Simulation summary

Li2CdSiTe4 (I-42m), -1.5% uniaxial strain along [001] by HSE06 hybrid DFT => unit-cell parameter a 6.240 Å, lattice parameter c 12.44 Å, crystal density 4.559 g cm⁻³, ⟨dNN⟩ 2.611 Å, d_min(Li–first shell) 2.714 Å, longest Li–X distance (X = first-shell neighbor) 2.714 Å
MgWN2 (P63/mmc) by HSE06 hybrid DFT => unit-cell parameter a 2.900 Å, lattice parameter c 10.54 Å, crystal density 10.22 g cm⁻³, ⟨dNN⟩ 2.122 Å, d_min(Mg–first shell) 2.148 Å, longest Mg–X distance (X = first-shell neighbor) 2.148 Å [expt.: a = 2.911, c = 10.586 Å (laboratory powder XRD)]